Calculations on ordered Ti3Sn0.75Si0.25O8(010) surface [C2] with r²SCAN yield an E_surf of 1.22 J m-2.
Calculations on GaSr2O3Br(001) surface [P4/nmm] with r²SCAN yield an electron affinity at the semilocal level of 3.94 eV and an ionisation energy I at the semilocal level of 6.89 eV.
Calculations on kagome SnFe [P6/mmm] with r²SCAN yield a volume of 18.4 Å³ per atom. Measurements on it find a volume of 18.15 Å³/atom (diffraction).
Calculations on the (100) surface of InAsS [P21/m] with r²SCAN+rVV10 yield an E_surf of 0.45 J m-2.
Calculations on Ta3Ho2Ge4 [P2_1/c] with r²SCAN (remark: 4f moments left out) yield a net spin moment of 0.00 μB/atom.
With r²SCAN, we obtain for ordered Sc0.5Al0.5N [Pna2_1] a bulk modulus of 166 GPa.
Calculations on Cu3Mo2O9 [P-1] with HSE06 yield a calculated direct gap E_g^dir of 3.58 eV, a volumetric mass density of 4.43 g/cm3 and an energy relative to competing phases of -9 meV atom⁻¹.
With RPA, on RPBE's structures, we obtain for ZnPd2(010) surface [Pnma] a RPA adsorption energy of H of -0.32 eV.
Calculations on CsYbS2 [P63/mmc] with r²SCAN+rVV10 yield a calculated band gap of 0.00 eV.
Calculations on Na3Ca2BiO6 [Fddd] with DD-r²SCANH with spin-orbit coupling yield an E_g^dir − E_g (DD-r2SCANH) of 0.00 eV.
With r²SCAN, we obtain for Ag2Lu(112) surface [I4/mmm] a work function Φ of 3.18 eV.
Calculations on Bi3Sr5 [P6_3/mcm] with r²SCAN yield a heat of formation of -1.09 eV/atom.
With PBEsol, we obtain for Ti3SbH [Pm-3m] a volume of 13.8 Å³ per atom.
Calculations on Ti5As3 [Pnma] with r²SCAN yield a volume of 16.0 Å³ per atom.
Calculations on the (100) surface of RbAg7Ta4Nb4O24 [I4mm] with r²SCAN yield an E_surf of 1.38 J m-2.
With r²SCAN+U, we obtain for V8BaO21 [P-1] a bulk modulus of 69 GPa.
With r²SCAN, we obtain for Zr4LaN4 [I4/m] a heat of formation of -1.61 eV/atom.
With r²SCAN+rVV10, we obtain for Na2CuP [Cmcm] a volume of 19.1 Å³ per atom. As measured, it has a volume of 20.05 Å³/atom (diffraction).
Calculations on W9C4(12-32) surface [R32] with r²SCAN yield an E_surf of 3.18 J m-2.
Calculations on CuBaAs [P6_3/mmc] with r²SCAN yield a net spin moment of 0.00 μB/atom.
With r²SCAN+rVV10, we obtain for FeBiSb14Te24 [Cm] a heat of formation of -0.13 eV/atom.
Calculations on CdCuAgGeSe4(110) surface [I-4] with r²SCAN+rVV10 yield an E_surf of 0.64 J m-2.
Calculations on MnReHf [Amm2] with r²SCAN yield a volumetric mass density of 14.27 g/cm3, an energy relative to competing phases of 19 meV atom⁻¹, a cohesive energy E_c of 6.05 eV/atom and a density of states at the Fermi level of 0.58 per eV per atom.
With r²SCAN, we obtain for Ga3Dy [R-3m] a heat of formation of -0.58 eV/atom.